Calculated properties

r2SCAN meta-GGA predicts that P_Mo in MoO3-II (P21/m) (1/8 substitution) has a total spin magnetic moment of the cell of 1 Bohr magnetons and a max. atomic spin moment m_s of 0.611 Bohr magnetons. GGA-PBEsol predicts that Co2AgAl4 (R3m) has a mean atomic volume of 13.9 A^3/atom. SevenNet-0 (machine-learned potential) gives VIr (C2/m) a mean atomic volume of 14.0 A^3/atom. In the lab, VIr (P4/mmm) shows a volume of 14.00 Å³/atom (diffraction). HSEsol predicts that ZrInSn (Cmcm) has an average DOS within approximately ±0.2 eV of the Fermi level of 0.423 states/eV per atom.